Simulation summary

r2SCAN+U+rVV10 run on monoclinic Ti₄NbO₈ [Cm, monoclinic] finished: heat of formation = -2.94 eV/atom
r2SCAN meta-GGA run on cubic GdHg [Pm-3m, cubic] finished: maximum atomic magnetic moment μ_max = 7.36 μB, Js = 1.75 T, magnitude of the spin polarization at the Fermi level = 17 %, ferromagnetic stabilization energy relative to the lowest competing magnetic order = 25 meV per magnetic atom
r2SCAN meta-GGA run on Zr2CrFe3 [Amm2] finished: mean atomic volume = 15.3 Å3/atom
r2SCAN meta-GGA run on orthorhombic Tb₃GaS₂(010) slab [Immm, orthorhombic] finished: E_surf = 0.81 J/m2
r2SCAN+D4 run on trigonal Ga₂GeTe₂ [P3m1, trigonal] finished: shear modulus G = 18 GPa, elastic modulus (E) = 45 GPa
r2SCAN meta-GGA run on orthorhombic Hf₂Ga₃Al [Cmmm, orthorhombic] finished: mean atomic volume = 17.2 Å3/atom
r2SCAN+U run on monoclinic Sr₁₅AgCu₈O₂₄ [C2, monoclinic] finished: D_calc = 5.56 g/cm³, energy relative to the most stable decomposition products = 16 meV atom⁻¹
HSE06 hybrid DFT run on double perovskite Sr₂CaMoO₆ finished: theoretical band-gap energy = 3.79 eV; vs lab value: optical gap 2.7 eV (at room temperature, from the onset of optical absorption)
RPBE run on trigonal LiMgGa₄(0001) slab [P-3m1, trigonal] (remark: relaxed again to a volume 9% larger than its try's) finished: Ead of H using RPBE = 0.19 eV
r2SCAN+rVV10 run on orthorhombic Sr₄Pt₃Cu [Pmm2, orthorhombic] finished: theoretical band-gap energy = 0.00 eV
HSE06 hybrid DFT run on rhombohedral BaHf(BO₃)₂ [R-3, rhombohedral] finished: theoretical band-gap energy = 6.70 eV
r2SCAN+rVV10 run on tetragonal YAg₂ [I4/mmm, tetragonal] finished: heat of formation = -0.31 eV/atom; vs lab value: formation enthalpy -79.8 kJ/mol (high-temperature direct synthesis calorimetry)
r2SCAN+rVV10 run on AsN9 [P21/c] finished: D_calc = 2.45 g/cm³, energy relative to the most stable decomposition products = 672 meV atom⁻¹, cohesive energy Ec = 3.99 eV/atom
r2SCAN+rVV10 run on hexagonal Ga₄SiC₄ [P6₃mc, hexagonal] finished: magnetic moment = 0.00 Bohr magnetons per atom
r2SCAN meta-GGA run on orthorhombic Pd₂B [Pnnm, orthorhombic] finished: surface energy of the most stable facet and termination in the B-rich limit = 1.45 J/m2, B-rich-limit work function ϕ of the energetically favoured termination of the easiest-to-form face = 4.32 eV
r2SCAN+rVV10 run on orthorhombic Cd₄Te₃Se [Pmm2, orthorhombic] finished: mean atomic volume = 33.0 Å3/atom
DFT-LDA run on monoclinic TiNb₅C₆ [C2/m, monoclinic] finished: bulk modulus = 326 GPa
r2SCAN meta-GGA run on Sr32ScV7N32 [P1] finished: mean atomic volume = 18.7 Å3/atom
r2SCAN meta-GGA run on AuInSe2 [I-42m] finished: heat of formation = -0.47 eV/atom
r2SCAN meta-GGA run on HfSb2 [Pnnm] finished: heat of formation = -0.47 eV/atom
r2SCAN meta-GGA run on orthorhombic Lu₇Ru₂Te₂ [Imm2, orthorhombic] finished: mean atomic volume = 24.8 Å3/atom
r2SCAN meta-GGA run on Co3NiSi8 [Pm-3m], dilute In solute finished: E_sol(In) = 1.69 eV, In solution enthalpy at saturation = 1.69 eV, lattice volume change per dissolved indium atom = 10.6 Å^3
DD-RSH-CAM with spin-orbit coupling run on hexagonal YGaO₃ [P6₃cm, hexagonal] finished: theoretical band-gap energy = 6.08 eV
r2SCAN meta-GGA run on tetragonal BeGeN₂ [I-42d, tetragonal] finished: D_calc = 4.95 g/cm³, energy relative to the most stable decomposition products = -158 meV atom⁻¹, cohesive energy Ec = 5.07 eV/atom